First-principles data

With PBEsol, we obtain for Ge5Si7 in Cm (-1% biaxial strain in the (001) plane) a longest distance from Ge to its first shell of neighbours of 2.447 Å.

Experiment gives unstrained LaAlO3 (Pm-3m) a volume of 11.08 Å³/atom (diffraction). With PBE, we obtain for cubic LaAlO3 (ε_biax = +1% in the (001) plane) a volume of 11.2 Å³ per atom.

Calculations on Mo3ReS8 in P-6m2 (under 0.5 GPa) with PBE+D3(BJ) yield a lattice constant a of 3.140 Å, a lattice constant c of 23.83 Å, a density of 5.962 g/cm³, a mean distance to the nearest neighbour of 2.397 Å, a shortest distance from Re to its first shell of neighbours of 2.395 Å and a longest distance from Re to its first shell of neighbours of 2.395 Å.

Calculations on TiHf2CN2 in P-3m1 with r²SCAN+rVV10 yield a computed band gap of 0.00 eV.